DFT results

With r2SCAN+rVV10, we obtain for CaY2SbPo2 (P-3m1) a formation enthalpy of -1.45 eV/atom.

Calculations on CaMg2TeO6 (R3) with r²SCAN yield a d_h of 5.8 pC/N, a lowest eigenvalue of the piezoelectric strain tensor d_3jk (field along polar axis 3) of -1.1 pC/N, a max. piezoelectric shear coefficient d_shear of 8.1 pC/N and a maximum thickness-shear electromechanical coupling coefficient k² of 5.2 %.

With HSE06, we obtain for LiKO (Cmce) a theoretical min. direct gap of 4.27 eV.

Calculations on chalcopyrite CdGeAs2 (I-42d) with HSE06 yield a theoretical min. direct gap of 0.44 eV. Experiment gives CdGeAs2 (I-42d) a band gap of 0.57 eV.

Calculations on ScTh2TaO8 (P2) with r²SCAN yield an average volume per atom of 13.3 A^3/atom.

With r2SCAN+D4, we obtain for matlockite-type BiOBr (remark: without LO-TO splitting) a top zone-centre optical mode of 474 cm^-1.

With G0W0 from r2SCAN (with r2SCAN's spin-orbit coupling added), we obtain for Ga₃K (I4̄m2) a theoretical G0W0+SOC direct band gap of 0.73 eV and a theoretical energy difference between the lowest direct and fundamental quasiparticle gaps (G₀W₀ including spin–orbit coupling) of 0.13 eV.

With r2SCAN+rVV10, we obtain for PrPdBi (F-43m) (remark: 4f moments left out) a magnetic moment per atom of 0.00 Bohr magnetons per atom.